Calculations on Cd3O2S (Cc) with r2SCAN yield an energy of formation of -1.0 eV/atom. With r2SCAN+rVV10, we obtain for Zr3WN6 (Iba2, #45) a volume of 13 Å³/atom. Calculations on ScV2O6 (Cm, #8) with r2SCAN+U with independent particles and r2SCAN+U's gap, at long wavelengths yield a long-wave birefringence by independent particles of 0.063 and a long-wave refractive index by independent particles of 2.32. Calculations on Cu3Au-type PaIr3 with the bands' velocities (r2SCAN, with PBEsol's spin-orbit correction) yield a plasma energy in r2SCAN of 5.39 eV. Calculations on Mg2Ni3Sn2 (R3m, #160) with r2SCAN+rVV10 yield an energy of formation of -0.3 eV/atom. With r2SCAN+rVV10, we obtain for LiCu5I6 (P3m1) an energy of formation of -0.4 eV/atom. Calculations on HgHS (P21/c, #14) with HSE06 yield a calculated least direct gap of 2.52 eV. Experimentally, ZnGa2O4 (Fd-3m) has a thermal conductivity of 22.9 W/(m K) (single crystal, 295 K, 2-omega method). Calculations on ZnGa2O4 (Fd-3m, #227) (temperature: 300) with Boltzmann equation in PET-OMat, on a structure that the potential relaxed and DFT didn't yield a mean lattice thermal conductivity at 300 K by the Boltzmann equation in a learned potential of 18.51 W/(m K), a lattice thermal conductivity in its best direction at 300 K by the Boltzmann equation in a learned potential of 18.51 W/(m K), a lattice thermal conductivity in its worst direction at 300 K by the Boltzmann equation in a learned potential of 18.51 W/(m K), a ratio of the best direction's lattice thermal conductivity to the worst's at 300 K by the Boltzmann equation in a learned potential of 1.00, a mean lattice thermal conductivity with one isotope of each element at 300 K by the Boltzmann equation in a learned potential of 18.76 W/(m K) and a mean width of the phonons, as a share of their frequency, at 300 K by the Boltzmann equation in a learned potential of 1.74 %.